Simulation summary

Calculations on the (11-20) face of CuPt-ordered Ga2PAs (7.8 Å film) with PBEsol+D3(BJ) yield a calculated VBM–CBM gap of 1.14 eV. As measured, bulk Ga2PAs (alloy, F-43m) has a band gap of 2.0 eV (300 K). Calculations on the (110) surface of zinc-blende GaN (space group F-43m) (8.0 Å film) with PBEsol+D3(BJ) yield a calculated VBM–CBM gap of 1.43 eV. Measurements on bulk GaN (zincblende, F-43m) find a band gap of 3.23 eV (direct, modulated photoreflectance). With PBE0@PBE, we obtain for the (11-20) face of NaBiTe2 (sodium bismuth telluride) (space group R3m) (7.9 Å film) a calculated VBM–CBM gap of 2.21 eV. Calculations on TiO2 (titanium(IV) oxide) (space group P42/nmc) with HSE06 yield a calculated VBM–CBM gap of 4.08 eV. As measured, TiO2 (phase not stated) has a band gap of 3.2 eV. Calculations on the (10-10) face of Ni-Zn-Sn compound NiZnSn2 (space group P-3m1) (7.2 Å film) with LDA yield a calculated VBM–CBM gap of 0.00 eV. Calculations on 4H-germanium (space group P63/mmc) with vdW-DF-C09 yield a calculated VBM–CBM gap of 0.00 eV. Calculations on the (11-20) face of ScGaZnO4 (scandium gallium zinc oxide) (space group R3m) (8.2 Å film) with HSE03 yield a calculated VBM–CBM gap of 3.94 eV. Calculations on the (010) face of TiSi (titanium monosilicide) (space group Cmmm) (22.7 Å film) with GGA-PBE yield a calculated VBM–CBM gap of 0.00 eV. Experimentally, bulk TiSi (Pnma) has a band gap of 0 eV (metallic, no gap). With LDA, we obtain for Bi2S3 (bismuth sulphide) (space group C2/m) a calculated VBM–CBM gap of 0.59 eV. In the lab, Bi2S3 (orthorhombic, Pnma) shows a band gap of 1.3 eV. Calculations on zinc-blende indium monoantimonide (space group F-43m) with LDA (VWN) yield a calculated VBM–CBM gap of 0.00 eV. As measured, InSb (F-43m) has a band gap of 0.16 eV. With LDA, we obtain for the (110) face of Ru-Rh-Al compound RuRhAl2 (space group P4/mmm) (10.5 Å film) a calculated VBM–CBM gap of 0.00 eV. With r²SCAN+D3(BJ), we obtain for a 2D slab of HfZr2TaS8 (hafnium zirconium tantalum sulfide) (space group P2) (1 layer) a calculated VBM–CBM gap of 0.00 eV. Calculations on CsRbPdCl6 (cesium rubidium palladium chloride) (space group F-43m) with HSE06@PBE yield a calculated VBM–CBM gap of 2.59 eV. Calculations on a (10-10) film of ZnTe (about 7 Å thick, with Se for the outermost Te) with GLLB-SC yield a calculated VBM–CBM gap of 3.07 eV. With GGA-PBEsol, we obtain for Ti2GaSi (titanium gallium silicide) (space group Pmc21) a calculated VBM–CBM gap of 0.00 eV. With PBE0, we obtain for Zn2Cd2SeTe3 (space group R3m) a calculated VBM–CBM gap of 1.91 eV.